CoFe3MnNiPd2 [C2/m, No. 12] / MACE-MPA-0 (machine-learned potential) / ΘD (elastic): 391.3 K
Ce2Fe2O3S2 (100) surface [I4/mmm, No. 139], film 7.8 angstroms in thickness / GGA-PBEsol / net spin moment: 0.50 μ_B/atom
CsNO2 [P3121], Ra substituting for Cs, 1 in 9 / r2SCAN+rVV10 (remark: doubtful: it includes the strain energy of another functional's geometry) / substitution energy: -0.94 eV
La2PdZn (100) surface [P21/m, No. 11], film 11.1 angstroms in thickness / PET-MAD-S 1.6 (machine-learned potential) / surface energy σ: 0.70 J/m^2
Yb2Co3NiSi4 [C222] / HSEsol / density of states within about 0.4 eV of the Fermi energy: 0.358 states/eV per atom
Al2As3In (010) surface [Cc, No. 9], film 18.5 angstroms in thickness / SOGGA (remark: doubtful: it includes the strain energy of another functional's geometry) / surface energy σ: 0.70 J/m^2
SnSi2Ge3 [Cc], neutral Sn vacancy, 36-atom cell, from the pure elements / LDA (remark: doubtful: it includes the strain energy of another functional's geometry) / ΔEf: 2.92 eV
MgMoZr2 (110) surface [P4/mmm, No. 123], film 7.2 angstroms in thickness / HSE12s (remark: doubtful: it includes the strain energy of another functional's geometry) / surface energy σ: 1.83 J/m^2
Br2ClHK4 [P2/m, No. 10] / LDA / calculated energy band gap: 3.51 eV
C2GaGeMo4 (11-20) surface [P-6m2, No. 187], film 7.7 angstroms in thickness / HISS / density of states within about 0.2 eV of the Fermi energy: 0.371 states/eV per atom
As2Ga3Sb (110) surface [Cmc21, No. 36], film 8.1 angstroms in thickness / HSE06 / surface energy σ: 0.50 J/m^2
ordered Mg0.25Zn0.75S [P3m1, No. 156] / AM05 / calculated largest energy gap near the Fermi level: 2.224 eV / calculated HOMO-LUMO gap: 2.224 eV; vs experiment: Mg0.25Zn0.75S (alloy, P63mc): band gap = 3.95 eV (film, 300 K, optical transmission)
AuBaO2 [P63/mmc, No. 194] / WC (remark: doubtful: it includes the strain energy of another functional's geometry) / enthalpy of formation: -1.42 eV atom⁻¹
ordered CaMg1.5Zn0.5 (10-10) surface [P63/mmc, No. 194], film 10.6 angstroms in thickness / GGA-PBEsol / electron work function: 3.19 eV
Pd16Ta2Ti9 [Fmm2, No. 42], dopants on mutually distant sites / EAM (force field) / binding energy Eb of the defect pair (negative for attraction): 0.040 eV
CdKNaS4Sn (100) surface [I-4, No. 82], film 7.0 angstroms in thickness / r2SCAN+rVV10 / ionization potential: 6.38 eV
NbTe4Zr [P-3m1, No. 164], neutral H in an interstitial position (H_i), simulation box of 24 atoms / r2SCAN+D3(BJ) / density of states within about 0.4 eV of the Fermi energy: 0.419 states/eV per atom
CeI4Sr [C2/c, No. 15] / GGA-PBEsol / atomic volume: 37.1 A^3/atom; vs experiment: volume = 38.24 Å³/atom (diffraction)
Au2Sn (101) surface [I4/mmm, No. 139], film 6.8 angstroms in thickness / HSE06 / calculated energy band gap: 0.00 eV
Y2CuAl3 [P63/mmc], (10-10) surface, 4.8 Å film / GGA-PBEsol / density of states within about 0.2 eV of the Fermi energy: 0.964 states/eV per atom
BrCl3I2Rb2Te [Cm, No. 8] / LAK (remark: doubtful: it includes the strain energy of another functional's geometry) / energy relative to the composition-weighted average of Rb2TeBr4I2 and Rb2TeCl4I2 in their I4/m forms: 2.214 meV atom⁻¹
Al4As5In2Sb [P3m1, No. 156], substitutional Sn impurity at the Al site (Sn_Al) (site 2 of 4), substituted fraction x = 1/16 / r²SCAN (remark: doubtful: the moment doesn't fit the electron count, so bands are partly filled on this k-mesh) / total spin moment ms of the cell: 0.556 μ_B / largest atomic spin magnetic moment: 0.093 μ_B
BiSb3Se4Te2, As substituting for Te (next to 1 Bi and 5 Sb) in a sheet, 1 in 4 / LAK (remark: doubtful) / electron work function: 5.67 eV
In4GaAs3Sb2 [Cm], (010) surface, 6.6 Å film / SOGGA (remark: doubtful: it includes the strain energy of another functional's geometry) / surface energy σ: 0.53 J/m^2
AsCaPt (11-20) surface [P-6m2, No. 187], film 6.3 angstroms in thickness / r2SCAN+SOC / density of states within about 0.2 eV of the Fermi energy: 0.330 states/eV per atom
Co4NiPt4 [I4/mmm, No. 139] / r²SCAN / density of states within about 0.4 eV of the Fermi energy: 0.880 states/eV per atom / spin polarisation near the Fermi level: -53.65 % / largest atomic spin magnetic moment: 2.026 μ_B
HfN6TiZr4 [Pm, No. 6], neutral vacant Zr site (Va_Zr) (site 4 of 4), 24 atoms per supercell, pure elements as reference / r²SCAN / ΔEf: 2.79 eV
BaCaMn2O5 [P4/mmm, No. 123], substitutional Bi impurity at the Ca site (Bi_Ca), substituted fraction x = 1/4 / GGA-PBEsol (remark: not the ground state) / density of states within about 0.4 eV of the Fermi energy: 0.290 states/eV per atom / spin polarisation near the Fermi level: 22.84 % / total spin moment ms of the cell: 32.08 μ_B / largest atomic spin magnetic moment: 3.278 μ_B
Nb4SiZn (101) surface [P4/mcc, No. 124], film 7.8 angstroms in thickness / r²SCAN / surface energy σ: 2.43 J/m^2
O2Se [Pmc21, No. 26], substitutional Ga impurity at the Se site (Ga_Se) (site 2 of 2), substituted fraction x = 1/8 / rVV10 / length of lattice vector a: 5.279 Å / cell length b: 4.745 Å / c: 6.782 Å / mean distance between the dopant and its 3 nearest neighbours: 1.907 Å / relative change in volume per atom: -3.578 %
Ni3Ti (100) surface [I4/mmm, No. 139], film 3.5 angstroms in thickness / r²SCAN / density of states within about 0.2 eV of the Fermi energy: 1.087 states/eV per atom
ordered Sr0.25Ca0.75PdAg [Pmm2, No. 25] / r²SCAN / atomic volume: 20.5 A^3/atom